Simulation summary

Formula & Symmetry & Theory & Volume [Å³ per atom] & lab value \\
\hline
gallium oxide (Ga2O3) & Cc, #9 & HSE06 & 14 & Ga2O3 (C2/m): volume = 10.44 Å³/atom (273 K, diffraction) \\
neodymium ruthenium silicide (NdRuSi3) & I4mm, #107 & r2SCAN+rVV10 & 18 & - \\
intermetallic TaNiPt2 & Pmmn, #59 & r2SCAN & 14 & - \\
KLiBaZnF6 & F-43m & r2SCAN & 13 & - \\
InRb2Ge4As7 & Cm, #8 & r2SCAN+rVV10 & 28 & - \\
intermetallic V3Co3Ga2 & Pn-3m, #224 & PBEsol & 12 & - \\
polar corundum GaFeO3 & - & HSE06 & 10 & - \\
tin vanadium oxide (SnVO4) & P2/c, #13 & HSE06 & 11 & - \\
barium strontium sulfide (BaSrS2) & P4/mmm, #123 & HSE06 & 30 & - \\
YP5 & P21/m & r2SCAN & 20 & - \\
Ca3Ir2Ga2 & Pbcm & r2SCAN & 22 & - \\
magnesium vanadium oxide (MgV4O10) & P-1, #2 & r2SCAN+U & 12 & - \\
aluminum titanium vanadium nitride (AlTi2V2N3) & P63/mmc, #194 & r2SCAN & 11 & - \\
CuAu-type BiNa & - & r2SCAN+rVV10 & 28 & - \\
magnesium manganese fluoride (MgMnF6) & R-3, #148 & r2SCAN+U & 12 & - \\
calcium copper oxide (CaCu2O2) & I41/amd, #141 & r2SCAN+rVV10 & 13 & - \\
gallium tin oxide (GaSnO3) & P-31m, #162 & r2SCAN & 15 & - \\
frankdicksonite (BaF2) & - & r2SCAN & 20 & volume = 19.86 Å³/atom (diffraction) \\
intermetallic ThNiIn & P-62m, #189 & r2SCAN+rVV10 & 21 & - \\
spiroffite (Mn2Te3O8) & - & r2SCAN+U & 16 & volume = 15.67 Å³/atom (diffraction) \\
kesterite-type ZnCu2SiTe4 & - & r2SCAN & 27 & - \\
intermetallic Ni5Pt2 & P4/mmm, #123 & r2SCAN & 12 & - \\
barium molybdenum nitride (Ba3MoN4) & Pbca, #61 & B3LYP & 23 & - \\
lanthanum cobalt oxide (LaCoO3) & C2/c, #15 & r2SCANh & 11 & volume = 11.11 Å³/atom (diffraction) \\
intermetallic MnNi2 & I41/amd, #141 & r2SCAN & 11 & - \\
intermetallic YZrFe4 & F-43m, #216 & r2SCAN & 16 & - \\
intermetallic Sc2Mn3Fe & Cmcm, #63 & r2SCAN & 16 & - \\
scandium ruthenium germanide (ScRuGe) & P-62m, #189 & r2SCAN+rVV10 & 16 & - \\
hafnium indium boride (Hf2InB) & P63/mmc, #194 & r2SCAN & 19 & - \\
titanium tantalum nitride (Ti5TaN6) & C2/m, #12 & r2SCAN & 10 & - \\
Ba3ZnO4 & R-3c & r2SCAN & 19 & - \\
cadmium beryllium selenide (CdBe2Se3) & Cc, #9 & r2SCAN+rVV10 & 20 & - \\